Calculated properties

r²SCAN+rVV10 gives Li₂TlAlTe₄ (I-4) an energy spacing of the two uppermost valence bands of 0.00 eV.
r2SCAN gives Sc₂MoRh₅B₂ (P4/mbm) an average volume per atom of 13.6 Å^3/atom.
r2SCAN predicts that BaCe₂CoS₅ (I4/mcm) has a me* of 3.30 m0.
r²SCAN+rVV10 predicts that RaGa₂SiSe₆ (P1) has a calculated smallest same-k valence-to-conduction gap with SOC of 2.71 eV.
r2SCAN gives La₄GeCBi (Cmcm) a mean La Bader volume of 25.7 Å^3, a mean Ge Bader volume of 44.6 Å^3, a mean C Bader volume of 17.7 Å^3 and a mean Bi Bader volume of 48.9 Å^3.
r2SCAN gives CaLa4Cu6S10 (P-1) an elastic constant C11 of 105 GPa, an elastic constant C12 of 52.5 GPa, an elastic constant C13 of 52.7 GPa, an elastic constant C22 of 150 GPa, an elastic constant C23 of 52.8 GPa and an elastic constant C33 of 125 GPa.
r2SCAN gives Ta₁₄NbSn (Cmmm) a plasma frequency of 4.49 eV, an rms electron group velocity at EF of 3.53 ×10⁵ m/s, an interconnect figure of merit ρλ of 9.48 ×10⁻¹⁶ Ω m², a lowest Drude plasma frequency of 3.56 eV, a maximum Drude plasma frequency of 5.61 eV and a ρλ product along the best axis of 6.11 ×10⁻¹⁶ Ω m².
r2SCAN predicts that HfTi₃Bi₂ (C2/m) has a g(EF) of 0.52 per eV per atom.
r2SCAN gives Sr₂Ga₃Al₄Si (P-4m2) a ρλ along the worst axis of 97.0 ×10⁻¹⁶ Ω m².
r²SCAN+U predicts that Na₃Fe(SO₄)₃ (R-3) has a sodium electric field gradient (Vzz) of 0.75 ×10²¹ V/m², a quadrupole asymmetry parameter for sodium of 0.39, a Na NQCC (absolute value) of 1.89 MHz, a highest pure quadrupole resonance frequency of sodium of 0.967 MHz, a sulfur electric field gradient (Vzz) of -3.03 ×10²¹ V/m² and a quadrupole asymmetry parameter for sulfur of 0.95.
r2SCAN gives GdCu5 (F-43m) an Im ε_inter at ħω = 3 eV of 9.9 and an Im ε_inter at ħω = 5 eV of 8.5.
r2SCAN predicts that PdAu₃ (Pmmn) has an E_form of -0.08 eV/atom. Experiment gives PdAu3 (alloy, Fm-3m) a formation enthalpy of -32 kJ/mol (298 K, direct reaction calorimetry).